Calculated properties

We ran GGA-PBEsol on D019 Fe3Ga (+2% [0001] uniaxial strain) and found that its average volume per atom is 11.7 A^3/atom. Experiment gives unstrained Fe3Ga (Pm-3m) a volume of 12.67 Å³/atom (diffraction). We ran MACE-MPA-0+D3(BJ) (machine-learned potential) on triclinic Ge4RuP4 in P1 and found that its average volume per atom is 18.0 A^3/atom. We ran GGA-PBEsol on orthorhombic Zn3MgS4 in Cmmm and found that its reflectivity R(λ = 589 nm) is 29.11 %, its index of refraction n for 589 nm light is 3.342, its extinction coefficient κ (λ = 589 nm) is 0.061, its index of refraction n for 193 nm light is 1.808 and its extinction coefficient κ (λ = 193 nm) is 2.273. When tetragonal Sn5SSe4 in I4/m is calculated with r²SCAN, the average volume per atom is 26.7 A^3/atom. We ran MACE-MPA-0 (machine-learned potential) on triclinic Pb2Cd2SnSe5 in P-1 (P-1 ordering, 50% unlike pairs) and found that its average volume per atom is 27.0 A^3/atom. We ran GGA-PBEsol on tetragonal Pd10InHgSe2 in I4/mmm (biaxial ε∥ = +2%, (001) plane) and found that its DOS within ~0.4 eV of EF is 0.377 states/eV per atom, its E_strain is 6.021 meV per atom and its ⟨σ∥⟩ (tension positive) is 3.175 GPa. We ran HSE06 on tetragonal Sc3HfCd4 in P4/mmm and found that its calculated bandgap energy is 0.00 eV. We ran PET-OMAD-S (machine-learned potential) on Sn3Zn3SeTe5 in P2/m (remark: without LO-TO splitting) and found that its highest Γ-point phonon frequency is 146 cm⁻¹.